{"formula": "TiRuAl", "sg": "I4mm", "xc": "DFT-r2SCAN", "lowest zone-center optical phonon frequency (negative if imaginary) [1/cm]": 223.3}
{"formula": "LaZn5", "sg": "P6/mmm", "xc": "PET-OMAD-S (machine-learned potential)", "B0 [GPa]": 78}
{"formula": "tetragonal BeZnS2", "sg": "P-4m2", "case": "+1% uniaxial strain along [100]", "xc": "GW (G0W0@PBE)", "calculated VBM–CBM gap [eV]": 4.27}
{"formula": "tetragonal ordered Cd0.5Hg0.5Se", "sg": "P-4m2", "xc": "HSEsol", "calculated VBM–CBM gap [eV]": 0.55}
{"formula": "sulvanite-type copper niobium sulfide", "xc": "DFT-PBEsol", "shear modulus (VRH average) [GPa]": 28.02, "Hill-averaged Young's modulus [GPa]": 69.85, "elastic stiffness constant C11 [GPa]": 107.2, "elastic stiffness constant C12 [GPa]": 15.26, "elastic stiffness constant C44 [GPa]": 19.87}
{"formula": "rhombohedral Al2NP", "sg": "R3m", "xc": "PBE+D3(BJ)", "lowest zone-center optical phonon frequency (negative if imaginary) [1/cm]": 149.8}
{"formula": "In2NAs", "sg": "R3m", "xc": "DFT-r2SCAN", "ρλ perpendicular to the c-axis [10⁻¹⁶ Ω m²]": 49.84, "out-of-plane (c-axis) ρλ product [10⁻¹⁶ Ω m²]": 112.4}
{"formula": "w-aluminum nitride", "case": "-0.75% uniaxial strain along [11-20]", "xc": "GW (G0W0@PBEsol)", "calculated VBM–CBM gap [eV]": 5.82, "experimental value": "unstrained AlN (wurtzite, P63mc): band gap 6.2 eV (298 K)"}
{"formula": "LuBi2O4Cl", "sg": "P4/mmm", "xc": "DFT-PBEsol", "unit cell dimension a [Å]": 3.821, "unit cell dimension c [Å]": 8.805, "crystal density [g/cm3]": 8.943, "mean nearest-neighbor separation [Å]": 2.373, "experimental value": "a = 3.823, c = 8.856 Å (powder X-ray diffraction)"}
{"formula": "rhombohedral HfNbB2", "sg": "R-3m", "xc": "DFT-PBEsol", "bulk resistivity at room temperature [μΩ-cm]": 8.2}
{"formula": "defect chalcopyrite ZnGa2S4", "sg": "I-4", "xc": "DFT-PBEsol", "V/N [Å³ per atom]": 20.4}
{"formula": "tetragonal TiAgCu2", "sg": "I-4m2", "xc": "DFT-PBEsol", "mean density of states in a window of roughly ±0.2 eV centred on EF [states/eV per atom]": 0.822, "mean carrier speed at the Fermi energy [10⁵ m/s]": 2.757, "shear modulus (VRH average) [GPa]": 43.82, "Hill-averaged Young's modulus [GPa]": 119.6, "elastic stiffness constant C11 [GPa]": 173.8, "elastic stiffness constant C12 [GPa]": 129.0}
{"formula": "tetragonal YC2", "sg": "I4/mmm", "case": "at 6 GPa", "xc": "DFT-PBEsol", "ρλ perpendicular to the c-axis [10⁻¹⁶ Ω m²]": 11.16, "out-of-plane (c-axis) ρλ product [10⁻¹⁶ Ω m²]": 7.867}
{"formula": "hexagonal tantalum disilicide", "xc": "DFT-PBEsol", "V/N [Å³ per atom]": 14.3, "experimental value": "volume 14.47 Å³/atom (diffraction)"}
{"formula": "trigonal CuAl2 (copper dialuminide)", "sg": "P-3m1", "case": "on the lattice of NiAl2", "xc": "DFT-PBEsol", "remark": "doubtful", "mean carrier speed at the Fermi energy [10⁵ m/s]": 9.235}
{"formula": "tetragonal ordered Ge0.5Si0.5O2", "sg": "I-4", "xc": "DFT-PBEsol", "V/N [Å³ per atom]": 15.4}